r2SCAN meta-GGA predicts that ZrTi4Co in P4/mmm, No. 123 has an atomic volume of 17 Å³/atom.

r2SCAN meta-GGA gives MgY2Rh3 in P-3m1, No. 164 an atomic volume of 18 Å³/atom.

In experiments on TiAu2 (I4/mmm), the volume is 16.74 Å³/atom (diffraction). PET-OMat-S (machine-learned potential) gives TiAu2 in I4/mmm, No. 139 an atomic volume of 17 Å³/atom.

PET-OMAD-S (machine-learned potential) predicts that InGa3Al3N7 in Cm, No. 8 has an atomic volume of 12 Å³/atom.